Computed values

2H-SiC (space group P63mc), [11-20] axis strained uniaxially by +0.5%
functional: PBEsol
average volume per atom: 10.4 Å^3/atom
measured: unstrained SiC (P63mc): volume 10.34 Å³/atom (diffraction)

Lu4SiGe3S4 (space group I-42m)
functional: MACE-MPA-0 (machine-learned potential)
transverse sound velocity vt of the polycrystalline aggregate: 2.766 km s⁻¹
ΘD (elastic): 341.7 K

Ag4TiSe4 (space group I-42m)
functional: PBE0+SOC
theoretical smallest direct gap: 3.026 eV

Ba2CaSb2 (space group P-3m1)
functional: vdW-DF-cx
lowest optical phonon frequency at Γ (imaginary shown as negative): 57.54 cm-1

InPbI2Br (space group Cm)
functional: r2SCAN
ρ_calc: 5.201 g/cm³
mean nearest-neighbour (NN) spacing: 3.113 Å
unit cell dimension a: 15.08 Å
cell length b: 4.637 Å
unit-cell parameter c: 12.43 Å
angle β between the conventional lattice vectors a and c: 105.5 deg

VMoGe4 (space group Cmmm)
functional: HISS
density of states N(E) averaged over approximately EF ± 0.2 eV: 0.300 states/eV per atom

Cs2CaCd2S4 (space group C2/m), [100] axis strained uniaxially by +1.2%
functional: r2SCAN
lowest optical phonon frequency at Γ (imaginary shown as negative): 40.58 cm-1
average high-frequency dielectric constant: 4.232
orientationally averaged refractive index in the long-wavelength limit: 2.057

NiCoS2 (space group P-4m2), [100] axis strained uniaxially by +0.5%
functional: HSE06
remark: doubtful: the cells may be in different spin or electronic states, so their differences needn't come from the stated change
theoretical band-gap energy: 0.00 eV

ZrAlGa2 (space group P4/mmm), lattice parameters set to ZrZnGa2 values
functional: HSE06
lowest optical phonon frequency at Γ (imaginary shown as negative): 127.7 cm-1

Sc4SbTe4 (space group C2/m), [001] axis strained uniaxially by -3%
functional: N12
density of states N(E) averaged over approximately EF ± 0.2 eV: 0.320 states/eV per atom
energy difference ΔE with respect to the unstrained lattice: 4.678 meV/atom
axial stress under uniaxial loading (tensile positive): -1.867 GPa

Cd5S4Te (space group R3m)
functional: MACE-MPA-0 (machine-learned potential)
lowest optical phonon frequency at Γ (imaginary shown as negative): 23.80 cm-1

Na2K3Br5 (space group C2/m)
functional: r2SCAN
static εr: 6.0

Zr2NiAl (space group Pmm2)
functional: r2SCAN
ρ_calc: 6.170 g/cm³
mean nearest-neighbour (NN) spacing: 2.702 Å
unit cell dimension a: 3.302 Å
cell length b: 4.541 Å
unit-cell parameter c: 4.813 Å
Zr-site bond distance averaged over the first neighbor shell: 2.979 Å

TaV3Ga2C2 (space group P3m1)
functional: OFR2
formation energy from the elements: -0.57 eV atom⁻¹

Sn2CSi (space group P-6m2)
functional: HSE06
average volume per atom: 21.3 Å^3/atom

HfVI6 (space group P-31m)
functional: rVV10
remark: not the ground state
net magnetic moment μ: 0.37 μ_B/atom

Sn3Pb2Si3 (space group Amm2), at 3 GPa
functional: r²SCAN+rVV10+SOC
average volume per atom: 28.3 Å^3/atom

YMn2GeSi (space group I4mm)
functional: vdW-DF
formation energy from the elements: -0.50 eV atom⁻¹

Ge5C (space group P3m1)
functional: r2SCAN
average volume per atom: 19.2 Å^3/atom

CdLa2SiO6 (space group R-3)
functional: r2SCAN
average volume per atom: 12.3 Å^3/atom

CsHf2N3 (space group P-3m1)
functional: PBEsol
average volume per atom: 14.8 Å^3/atom

La3Ga (space group I4/mmm)
functional: r2SCAN
density of states N(E) averaged over approximately EF ± 0.2 eV: 1.243 states/eV per atom
average Fermi velocity: 3.805 10⁵ m/s
direction-averaged Drude plasma frequency: 4.538 eV
unscreened plasma energy in the basal plane: 4.610 eV
ρ0λ averaged over transport directions: 10.58 10⁻¹⁶ Ω m²
product of resistivity and electron mean free path in the ab plane: 10.36 10⁻¹⁶ Ω m²

TiMnRhGe (space group F-43m), (001) in-plane biaxial strain of +0.8%
functional: HISS
theoretical band-gap energy: 1.17 eV

Ta2BeNb3 (space group R-3m)
functional: r2SCAN
remark: without LO-TO splitting
ω_max(Γ): 597 cm-1

Au6Bi3Te2Se (space group Cm)
functional: HSE06
remark: doubtful: it includes the strain energy of another functional's geometry
formation energy from the elements: 0.00 eV atom⁻¹

Lu2PtAl3 (space group R-3m)
functional: MACE-MPA-0 (machine-learned potential)
bulk modulus: 108 GPa

Mo2TaVC4 (space group R-3m)
functional: r²SCAN+SOC
average volume per atom: 10.2 Å^3/atom

Sc2GaAl3 (space group R-3m)
functional: rSCAN
density of states N(E) averaged over approximately EF ± 0.2 eV: 0.525 states/eV per atom

ScZrCoZn (space group P4mm), +4.5% [001]/[100] shear strain
functional: PBEsol
remark: doubtful: two programs disagree under PBEsol
net magnetic moment μ: 0.11 μ_B/atom

BaPb3F8 (space group Pm-3m)
functional: HSE06
average volume per atom: 18.1 Å^3/atom

SrRh2As2 (space group P3221)
functional: PBEsol
formation energy from the elements: -0.79 eV atom⁻¹

orthorhombic perovskite LaGaO3
functional: r²SCAN+D4
average volume per atom: 11.7 Å^3/atom
measured: volume 11.74 Å³/atom (diffraction)